trigonal Ge3SiSn4 [No. 156], +3% biaxial strain in the (0001) plane; GGA-PBEsol (remark: doubtful); E(ε) − E(0): 17.29 meV atom⁻¹
monoclinic PtS4Sn [No. 12]; LDA; directionally averaged hole effective mass (harmonic mean): 0.519 m₀
SrCaRu2O6 [Imm2], -1% uniaxial strain along [100]; GGA-PBEsol; net magnetic moment μ: 0.35 μB per atom
LuLaRu6Si4 [P6/mmm], -2% biaxial strain in the (0001) plane; GGA-PBEsol; D(E) averaged from about 0.4 eV below to about 0.4 eV above EF: 0.835 states/eV per atom; direction-averaged in-plane stress σip (positive for tension): -6.738 GPa
orthorhombic SSe3TeZn5 [No. 44], +3% biaxial strain in the (001) plane; Stillinger-Weber (force field); E(ε) − E(0): 14.56 meV atom⁻¹; direction-averaged in-plane stress σip (positive for tension): 3.228 GPa
wurtzite ClCu, +3% biaxial strain in the (0001) plane, other dimensions held; LDA; lowest q = 0 optical phonon frequency ν_opt (minus sign if imaginary): 38.15 cm⁻¹
hexagonal HgTe [No. 186]; Stillinger-Weber (force field) (remark: without LO-TO splitting); top zone-centre optical mode: 171 cm⁻¹; vs experiment: HgTe (zinc blende, F-43m): highest zone-centre phonon = 116 cm⁻¹ (film, 1.5 K, resonant Raman scattering)
hexagonal Ir2O6PbSr [No. 187]; GGA-PBEsol; E_form: -1.20 eV/atom
HgCdSSe [Pmm2]; revPBE; B0: 45 GPa
tetragonal NbO4W [No. 119], +2.25% uniaxial strain along [100]; GGA-PBE; D(E) averaged from about 0.2 eV below to about 0.2 eV above EF: 0.233 states/eV per atom
ZnI2, sheet; PET-OMat-S (machine-learned potential) (remark: without LO-TO splitting); top zone-centre optical mode: 203 cm⁻¹
trigonal AlN3Sc2 [No. 164], at 3 GPa; GGA-PBE (remark: without LO-TO splitting); top zone-centre optical mode: 695 cm⁻¹
TiGeO4 [Cmmm], +1% biaxial strain in the (010) plane, other dimensions held; GGA-PBEsol; calculated direct band gap: 1.159 eV
orthorhombic As3In7NP3 [No. 44]; GGA-PBEsol; cell parameter a: 4.144 Å; b lattice parameter: 4.147 Å; lattice parameter c: 40.44 Å; ρ: 5.426 g/cm³; mean nearest-neighbor separation: 2.505 Å; shortest bond length from As to its first coordination sphere: 2.597 Å
orthorhombic Ag2CuSn [No. 25], +1% uniaxial strain along [010]; GGA-PBEsol; volume: 16.9 Å^3/atom
InBP2 [P-4m2]; GW (G0W0@PBE); calculated direct band gap: 1.072 eV
Ba2YNbO6 [Fm-3m], -1% biaxial strain in the (111) plane; LAK; volume: 15.5 Å^3/atom; vs experiment: unstrained Ba2YNbO6 (Fm-3m): volume = 14.99 Å³/atom (diffraction)
monoclinic Cl4Zr [No. 13], at 2 GPa; LDA (remark: doubtful); directionally averaged hole effective mass (harmonic mean): 1.181 m₀
tetragonal BiGeSbTe4 [No. 119]; GGA-PBE; volume: 33.2 Å^3/atom
BN, freestanding sheet; r²SCAN (remark: without LO-TO splitting); top zone-centre optical mode: 1362 cm⁻¹
monoclinic HfNb3O8 [No. 12]; LDA; volume: 11.7 Å^3/atom
monoclinic GeNi3Si3Ta [No. 6], +1.5% biaxial strain in the (001) plane; GGA-PBEsol; volume: 13.4 Å^3/atom
chalcopyrite ZnGeAs2 [I-42d], -2% uniaxial strain along [001]; PBE+D3(BJ); volume: 22.4 Å^3/atom; vs experiment: unstrained ZnGeAs2 (I-42d): volume = 22.40 Å³/atom (diffraction)
rhombohedral Bi2CeFeO6 [No. 146], at 20 GPa; GGA-PBEsol; cell parameter a: 5.795 Å; lattice parameter c: 12.14 Å; ρ: 10.02 g/cm³; mean nearest-neighbor separation: 2.003 Å; average nearest-neighbor distance at the 6-coordinate Ce site: 2.202 Å
monoclinic AgLaSTe [No. 14], +1.6% biaxial strain in the (010) plane, other dimensions held; PBE0@PBE; calculated energy gap: 2.20 eV
cubic CrLaO3 [No. 221], on the lattice of LaVO3; GGA-PBEsol; mean nearest-neighbor separation: 2.080 Å; average nearest-neighbor distance at the 6-coordinate Cr site: 1.921 Å
rhombohedral GaLiTe2 [No. 160]; r²SCAN; volume: 29.9 Å^3/atom
trigonal AlGaP2 [No. 156]; PET-OMat-S (machine-learned potential); volume: 20.9 Å^3/atom
monoclinic Co3Ni3S4Sn4 [No. 8], +0.8% biaxial strain in the (001) plane; r²SCAN; D(E) averaged from about 0.4 eV below to about 0.4 eV above EF: 0.584 states/eV per atom
trigonal CuGaS2 [No. 156], +2% biaxial strain in the (10-10) plane, other dimensions held; LDA (remark: doubtful: the average over energy may be far from the value at the Fermi level itself, and can even change the other way); D(E) averaged from about 0.2 eV below to about 0.2 eV above EF: 0.178 states/eV per atom
monoclinic AlIn2N6Sc3 [No. 12], +3% biaxial strain in the (001) plane, other dimensions held; LDA (remark: doubtful); electron band mass: 0.59 m₀
InGaSSe [P-6m2]; rVV10; directionally averaged hole effective mass (harmonic mean): 0.119 m₀; Hill-averaged shear modulus GH: 15.95 GPa; Hill Young's modulus EH: 40.82 GPa; second-order elastic constant C11: 77.24 GPa; second-order elastic constant C12: 23.99 GPa